At the r2SCAN level, CoPt3 in Pm-3m shows a cell volume per atom of 14.5 A^3/atom. Measurements on it find a volume of 14.06 Å³/atom (diffraction).

According to r2SCAN+rVV10, trigonal MoPt2Se5Te in P3m1 has a C44 of 16.80 GPa and a Voigt-Reuss-Hill Poisson ratio ν_VRH of 0.247.

According to MACE-MPA-0 (machine-learned potential), cubic BaSrLiRuO6 in F-43m has a longitudinal sound speed in the polycrystalline material of 5.052 km/s, a S-wave velocity of the polycrystalline material of 2.688 km/s and a Debye characteristic temperature from elastic data of 379.8 K.

At the revM06 level, orthorhombic AgLiIn2Te4 in Aem2 (remark: doubtful: it includes the strain energy of another functional's geometry) shows a ΔE relative to the I-4 configuration of 37.94 meV per atom.

At the HSE06 level, orthorhombic Hf4CO in Imma shows a cell volume per atom of 15.8 A^3/atom.

According to optB86b-vdW, SrScAg2Ga2 in P-3m1 (+1.5% uniaxial strain along [0001]) has a density of states within about 0.2 eV of the Fermi energy of 0.547 states/eV per atom, a strain energy of 1.049 meV per atom and a stress along the uniaxial loading direction (positive for tension) of 1.204 GPa.

According to PET-OMat-S (machine-learned potential), tetragonal IrPtNi4Al6 in I4mm has a cell volume per atom of 12.9 A^3/atom.

At the r2SCAN level, cubic double perovskite Sr2AlTaO6 shows a cell volume per atom of 11.8 A^3/atom.

At the r2SCAN level, rhombohedral Fe5CoNi in R3m (remark: doubtful) shows a cell volume per atom of 11.7 A^3/atom.

At the OFR2 level, tetragonal CaScAl6 in P4/mmm (+3% biaxial strain in the (001) plane) shows a computed energy gap of 0.00 eV.

According to r2SCAN, 4H-Ag in P63/mmc (-1% uniaxial strain along [0001]) (remark: doubtful: the k-mesh, or the interpolation on it, may be too coarse) has a c lattice constant of 9.476 angstrom, an average nearest-neighbor distance of 2.899 angstrom, a minimum distance from Ag to its nearest neighbors of 2.899 angstrom and a longest Ag bond length in the first coordination shell of 2.901 angstrom. Experiment gives unstrained Ag (P63/mmc) a = 2.886, c = 10 Å (diffraction).

According to SevenNet-l3i5+D3(BJ) (machine-learned potential), monoclinic C12Cl8N4O2 in C2/m has a wavenumber of the lowest-lying optical phonon at the Brillouin zone centre (negative if imaginary) of -80.39 cm-1.

At the LDA level, monoclinic Cu3AsS3Se in Cm shows a density of states within about 0.2 eV of the Fermi energy of 0.162 states/eV per atom.

According to BLYP, CsAgCdS2 in I-4m2 has a C33 of 33.00 GPa, a C44 of 6.42 GPa, a Voigt-Reuss-Hill Poisson ratio ν_VRH of 0.301, a longitudinal sound speed in the polycrystalline material of 2.773 km/s, a S-wave velocity of the polycrystalline material of 1.480 km/s and a Debye characteristic temperature from elastic data of 158.3 K.

At the r2SCAN level, Pd7Ge in Fm-3m shows an enthalpy of formation of -0.19 eV/atom.

According to AM05, monoclinic Pt2SnGeSe2 in P21 (-4.5% biaxial strain in the (001) plane) has a computed smallest valence-to-conduction band gap at the same k-point of 0.953 eV.